First-principles data

Crystal  Symmetry  Method  Result  experiment
sodium indate  R-3m  MS2  lattice constant a 3.236 Å; lattice constant c 16.320 Å  a = 3.235 Å (rhombohedral delafossite, hexagonal setting)
Gd(NO₃)(OH)₂  P2₁  DFT (PBEsol)  formation energy -1.60 eV/atom  -
stephanite (Ag₅SbS₄)  -  r²SCAN+D4  formation energy -0.18 eV/atom  -
Zn₃P₂S₈  P-4n2  r²SCAN+rVV10  cohesive energy 3.41 eV per atom  -